Calculations on HgPt5Pd2 (I4/mmm) with MACE-MPA-0 (machine-learned potential) yield a volume per atom of 16 Å3/atom.

Calculations on ZnGa3 (P4/mmm) with r2SCAN meta-GGA yield a volume per atom of 17 Å3/atom.

Calculations on CoAuAl (F-43m) with EAM (force field) (remark: not the ground state) yield a volume per atom of 17 Å3/atom.

Calculations on K2CdGe (Cmcm) (P = 1 GPa) with r2SCAN meta-GGA yield a volume per atom of 32 Å3/atom.

In experiments on Sb2VO5 (C2/c), the volume is 14.76 Å³/atom (diffraction). With DFT (PBEsol), we obtain for stibivanite (Sb2VO5) (C2/c) (spins ferromagnetic) a volume per atom of 14 Å3/atom.

With rev-vdW-DF2, we obtain for In3Ga5Se5S3 (P3m1) (-0.75% biaxial strain in the (0001) plane) a volume per atom of 25 Å3/atom.

Calculations on Cu4AgAl5 (P4/mmm) with AM05 yield a volume per atom of 14 Å3/atom.

Calculations on Li3POSe3 (Cm) with DFT (PBEsol) yield a volume per atom of 19 Å3/atom.

Calculations on Hf4Zn2In5 (P2/m) with HSE06 hybrid DFT yield a volume per atom of 21 Å3/atom.

With r2SCAN+SOC, we obtain for PtAgCu6 (P4/mmm) a volume per atom of 13 Å3/atom.

Calculations on Sn5C4O (R-3m) with MACE-MPA-0 (machine-learned potential) yield a volume per atom of 14 Å3/atom.

Calculations on ordered Hf2IrAs0.75P0.25 (Cm) with DFT (PBEsol) yield a volume per atom of 18 Å3/atom.